Calculated properties

According to r2SCAN0, KNO₃ phase II has a lattice parameter along the a axis of 6.268 Å, a unit-cell parameter b of 5.392 Å and a unit-cell parameter c of 9.145 Å. Measurements on KNO3 (Pnma) find a = 5.41 Å (oP20, on the paper's own axes).

According to revPBE, omeiite (OsAs₂) [Pnnm, no. 58] has a lattice parameter along the a axis of 5.490 Å, a unit-cell parameter b of 6.272 Å and a unit-cell parameter c of 3.063 Å. Measurements on it find a = 5.406, b = 6.175, c = 2.994 Å (298 K, diffraction, on the paper's own axes).

At the GGA-PBEsol level, SbAs [R3m] shows a lattice parameter along the a axis of 4.061 Å and a unit-cell parameter c of 10.523 Å. Experiment gives it a = 4.066, c = 10.889 Å (single crystal, 295 K, single-crystal X-ray diffraction).

According to rev-vdW-DF2, cubic intermetallic HfPtSn [F4̄3m, no. 216] has a lattice parameter along the a axis of 6.345 Å. Experiment gives it a = 6.31 Å (diffraction).

At the revTPSS level, rhombohedral platinum telluride (PtTe) [R3̄m, no. 166] shows a lattice parameter along the a axis of 3.976 Å and a unit-cell parameter c of 19.995 Å. Experiment gives PtTe (R-3m) a = 3.958, c = 19.819 Å (295 K, powder X-ray diffraction).

According to optB88-vdW, tetragonal WOCl₄ [I4, no. 79] has a lattice parameter along the a axis of 8.462 Å and a unit-cell parameter c of 3.905 Å. In experiments on it, a = 8.48, c = 3.995 Å (diffraction).

According to B3LYP, wurtzite-stannite Cu₂CdSiS₄ has a lattice parameter along the a axis of 7.753 Å, a unit-cell parameter b of 6.629 Å and a unit-cell parameter c of 6.365 Å. When it is measured, a = 7.609, b = 6.481, c = 6.249 Å (single crystal, 296 K, single-crystal XRD, on the paper's own axes).

According to vdW-DF2, hexagonal intermetallic Sc₂Al [P6₃/mmc, no. 194] has a lattice parameter along the a axis of 4.928 Å and a unit-cell parameter c of 6.206 Å. As measured, Sc2Al (P63/mmc) has a = 4.888, c = 6.166 Å (Ni2In type, powder, X-ray diffraction).

According to B3LYP, hexagonal intermetallic CeNi₂Al₃ [P6/mmm, no. 191] has a lattice parameter along the a axis of 5.407 Å and a unit-cell parameter c of 4.034 Å. Experiment gives CeNi2Al3 (P6/mmm) a = 5.329, c = 4.052 Å (polycrystal, powder X-ray diffraction).

According to HSE, Cs2CuNbSe4 [Fddd] has a lattice parameter along the a axis of 5.825 Å, a unit-cell parameter b of 14.881 Å and a unit-cell parameter c of 25.955 Å. Experiment gives Cs2CuNbSe4 (Fddd) a = 5.804, b = 14.486, c = 25.418 Å (293 K, diffraction, on the paper's own axes).

According to GGA-PBEsol, KAg2SbS3 [P-1] has a lattice parameter along the a axis of 6.692 Å, a unit-cell parameter b of 9.313 Å, a unit-cell parameter c of 10.778 Å, a lattice angle α of 90.75 deg, a β of 92.86 deg and a unit cell angle ∠(a, b) of 90.57 deg.

At the vdW-DF3-opt2 level, orthorhombic rhenium oxide (Re₂O₇) [P2₁2₁2₁, no. 19] shows a lattice parameter along the a axis of 5.436 Å, a unit-cell parameter b of 12.453 Å and a unit-cell parameter c of 15.219 Å. In the lab, it shows a = 5.448, b = 12.508, c = 15.196 Å (diffraction, on the paper's own axes).

According to r2SCAN0, ScOs2 [P63/mmc] has a lattice parameter along the a axis of 5.161 Å and a unit-cell parameter c of 8.512 Å. Measurements on it find a = 5.179, c = 8.484 Å (hexagonal Laves C14, MgZn2-type, 300 K, powder XRD).

At the r2SCAN+D3 level, Heusler Ru₂MnSi shows a lattice parameter along the a axis of 5.859 Å. In the lab, it shows a = 5.887 Å (L21, 298 K).

According to vdW-DF3-opt2, tetragonal intermetallic RhGa₃ [P4₂/mnm, no. 136] has a lattice parameter along the a axis of 6.517 Å and a unit-cell parameter c of 6.638 Å. In experiments on RhGa3 (P42/mnm), a = 6.481, c = 6.527 Å (powder XRD).

At the optB88-vdW level, BiCuOSe [P4/nmm] shows a lattice parameter along the a axis of 3.951 Å and a unit-cell parameter c of 9.096 Å. In experiments on it, a = 3.921, c = 8.913 Å (298 K).

According to r²SCAN, Ni2TiSn [Fm-3m] has a lattice parameter along the a axis of 6.067 Å. In experiments on it, a = 6.09 Å (L2_1).

At the PBE+D3 level, Ni3B [Pnma] shows a lattice parameter along the a axis of 5.134 Å, a unit-cell parameter b of 6.566 Å and a unit-cell parameter c of 4.348 Å. Experiment gives Ni3B (Pnma) a = 5.227, b = 6.613, c = 4.39 Å (powder XRD, on the paper's own axes).

According to PBE0, orthorhombic rubidium copper zirconium sulfide (RbCuZrS₃) [Cmcm, no. 63] has a lattice parameter along the a axis of 3.770 Å, a unit-cell parameter b of 14.813 Å and a unit-cell parameter c of 9.815 Å. Measurements on it find a = 3.76 Å (single crystal, 293 K, single-crystal X-ray diffraction, on the paper's own axes).

At the r2SCAN+D4 level, cubic CaZrO₃ [Pm3̄m, no. 221] shows a lattice parameter along the a axis of 4.105 Å. Experiment gives it a = 4.02 Å (diffraction).

At the optB88-vdW level, orthorhombic cesium erbium zinc telluride (CsErZnTe₃) [Cmcm, no. 63] shows a lattice parameter along the a axis of 4.392 Å, a unit-cell parameter b of 16.766 Å and a unit-cell parameter c of 11.612 Å. In experiments on it, a = 4.36, b = 16.706, c = 11.534 Å (153 K, diffraction, on the paper's own axes).

According to r2SCAN0, α-La₂S₃ has a lattice parameter along the a axis of 7.616 Å, a unit-cell parameter b of 4.152 Å and a unit-cell parameter c of 15.913 Å. Measurements on La2S3 (Pnma) find a = 7.66, b = 4.22, c = 15.95 Å (diffraction, on the paper's own axes).

According to r2SCAN+D4, cubic mercury chromium selenide (HgCr₂Se₄) [Fd3̄m, no. 227] has a lattice parameter along the a axis of 10.782 Å. In the lab, it shows a = 10.753 Å (spinel, 298 K).

At the GGA-PBEsol level, orthorhombic barium iron fluoride (BaFeF₄) [Cmc2₁, no. 36] shows a lattice parameter along the a axis of 4.267 Å, a unit-cell parameter b of 14.849 Å and a unit-cell parameter c of 5.608 Å. In the lab, it shows a = 4.24 Å (on the paper's own axes).

At the MS2 level, orthorhombic cesium mercury tin sulfide (Cs₂HgSn₃S₈) [P2₁2₁2₁, no. 19] shows a lattice parameter along the a axis of 7.797 Å, a unit-cell parameter b of 12.971 Å and a unit-cell parameter c of 18.095 Å. In experiments on it, a = 7.667, b = 12.341, c = 17.901 Å (293 K, diffraction, on the paper's own axes).

At the HSE06+D3 level, γ-WO₃ shows a lattice parameter along the a axis of 7.446 Å, a unit-cell parameter b of 7.395 Å, a unit-cell parameter c of 10.555 Å and a β of 133.94 deg. Experimentally, it has a = 7.297, b = 7.528, c = 7.68 Å (monoclinic, powder, P21/n setting, XRD Rietveld refinement, on the paper's own axes).

At the vdW-DF-cx level, orthorhombic Li₂Mo₂O₅(SeO₃)₂ [Pmn2₁, no. 31] shows a lattice parameter along the a axis of 8.284 Å, a unit-cell parameter b of 16.712 Å and a unit-cell parameter c of 19.288 Å.

At the GGA-PBE level, D024 TiPd₃ [P6₃/mmc, no. 194] shows a lattice parameter along the a axis of 5.551 Å and a unit-cell parameter c of 9.066 Å. Measurements on it find a = 5.48, c = 8.96 Å (D0_24).

According to OFR2, cubic praseodymium arsenide (PrAs) [Fm3̄m, no. 225] has a lattice parameter along the a axis of 6.027 Å. When it is measured, a = 6.01 Å (NaCl type, 298 K).

At the revPBE+D3 level, cubic lithium platinum boride (Li₂Pt₃B) [P4₃32, no. 212] shows a lattice parameter along the a axis of 6.701 Å. When it is measured, a = 6.755 Å (filled β-Mn type).

At the optB86b-vdW level, tetragonal Bi₂O₂Se [I4/mmm, no. 139] shows a lattice parameter along the a axis of 3.902 Å and a unit-cell parameter c of 12.261 Å. In experiments on it, a = 3.886, c = 12.207 Å (high-resolution X-ray diffraction).

At the optB88-vdW level, FeAl₂O₄ spinel shows a lattice parameter along the a axis of 8.185 Å. As measured, it has a = 8.12 Å (H1_1 (spinel type), diffraction).